TbCu3Fe4O12 (Im-3): calculated and measured properties

Volume: measured: 10.00 Å³/atom (100 K, diffraction); 9.81 Å³/atom (300 K, diffraction) | calculated: r2SCAN+U 9.99 Å³/atom
Néel temperature: measured: 240 K (A-site-ordered quadruple perovskite, coincides with Cu-Fe charge-transfer transition) | calculated: r2SCAN linear response, Monte Carlo 606 K